We ran GGA-PBEsol on L12 AgAu3 [Pm-3m] (+1% biaxial strain in the (001) plane) and found that its cell volume per atom is 16.9 Å^3/atom.
When tetragonal Zn5Se4Te [I-4m2] ((100) in-plane biaxial strain of -2%) is calculated with PBE+D3(BJ), the cell volume per atom is 23.4 Å^3/atom.
We ran GGA-PBE on orthorhombic Hf3ZrN4 [Imm2] (-2% [010] uniaxial strain) and found that its cell volume per atom is 11.6 Å^3/atom.
We ran MACE-MPA-0+D3(BJ) (machine-learned potential) on monoclinic BiSb3Se6 [Cm] and found that its cell volume per atom is 26.7 Å^3/atom.
When rhombohedral RhPt [R-3m] ((0001) in-plane biaxial strain of +0.8%) is calculated with GGA-PBE, the cell volume per atom is 15.1 Å^3/atom.
When tetragonal Ba2ZrTiO6 [P4mm] ((110) in-plane biaxial strain of -3%) is calculated with PET-OMAD-S (machine-learned potential), the cell volume per atom is 13.2 Å^3/atom.
We ran GGA-PBEsol on bcc palladium and found that its cell volume per atom is 14.7 Å^3/atom. In experiments on Pd (Fm-3m), the volume is 14.75 Å³/atom (diffraction).
We ran r²SCAN on trigonal CoCuSn2 [P-3m1] ((11-20) in-plane biaxial strain of -1.5%) and found that its cell volume per atom is 17.4 Å^3/atom.
We ran r²SCAN on orthorhombic HfGe2SiO8 [Cmm2] and found that its cell volume per atom is 9.7 Å^3/atom.
When chalcopyrite CdSnAs2 [I-42d] is calculated with DFT-LDA, the cell volume per atom is 27.1 Å^3/atom.
When tetragonal scheelite lutetium niobate (under 5 GPa) is calculated with r²SCAN, the cell volume per atom is 11.6 Å^3/atom.
When hexagonal Cu5Ni [P-6m2] is calculated with MACE-MPA-0 (machine-learned potential), the cell volume per atom is 11.8 Å^3/atom.